Calculated properties

r2SCAN+D3(BJ) predicts that TiPt2SSe5 in Cm (on the lattice of HfPt2SSe5) has a theoretical E_g (direct) of 0.743 eV.
HSE06 gives trigonal SrReTeO6 in P312, No. 149 (remark: doubtful: the run may have ended in a false, metastable or unconverged electronic or spin state) a lowest ω_opt(Γ) (< 0 if imaginary) of -1125 1/cm.
PET-OMat-S (machine-learned potential) gives orthorhombic Y3Pd3Al2Cd in Amm2, No. 38 a lowest ω_opt(Γ) (< 0 if imaginary) of 75.69 1/cm.
r2SCAN-L predicts that monoclinic AgCu2AsSO3 in Cm, No. 8 (remark: doubtful: the gap is so narrow that the bands may be crossed or inverted) has a theoretical E_g (direct) of 0.265 eV.
r2SCAN predicts that triclinic CaMg3Ti4N8 in P1, No. 1 has a hole effective mass (harmonic mean over directions) of 2.282 m0.
r2SCAN gives δ′-NbN in P63/mmc (at 1.5 GPa) an electronic DOS in a window of about ±0.2 eV centered on the Fermi energy of 0.307 states/eV per atom and an average Fermi velocity of 4.329 10⁵ m/s.
r2SCAN+D4 gives monoclinic C2H8ClN in C2/m, No. 12 a mean atomic volume of 9.3 Å^3/atom.
MN15-L predicts that tetragonal SrPbSn2O6 in I-42m, No. 121 ((100) in-plane biaxial strain of +3%) has an absorption edge at α = 10 μm⁻¹ of 4.127 eV, a spectral reflectance at 589 nm of 14.12 %, a refractive index n (λ = 589 nm) of 2.204, an extinction coefficient at 589 nm of 0.000, a refractive index n (λ = 193 nm) of 2.111 and an extinction coefficient at 193 nm of 1.005.
Experimentally, In0.5Ga0.5P (alloy, F-43m) has an electron mass of 0.092 m_e (film, optically detected cyclotron resonance). PBEsol gives trigonal ordered In0.5Ga0.5P in P3m1, No. 156 ((0001) in-plane biaxial strain of +0.75%) an effective mass of electrons of 0.09 m0.
r2SCAN gives tetragonal PtPd3Fe4 in I4/mmm, No. 139 (antiferromagnetic order between adjacent (110) planes) (remark: doubtful: it includes the strain energy of another functional's geometry) an E − E_FM (reference started ferromagnetic) of 105.4 meV per Fe atom.
PBEsol gives In2AlGa2P4As in Cm (+2.4% uniaxial strain along [100]) a theoretical E_g (direct) of 0.907 eV.
rVV10 predicts that trigonal NbVS2Se2 in P-3m1, No. 164 (spin-restricted) has a mean atomic volume of 20.2 Å^3/atom.